Calculated properties

crystal, space group, theory, calculated electronic band gap [eV], experiment
KLaSiSe4, P21, r2SCAN, 2.7, -
PdSeS, P212121, HSE06, 0.6, "PdSeS (alloy, Pbca): band gap 0.65 eV"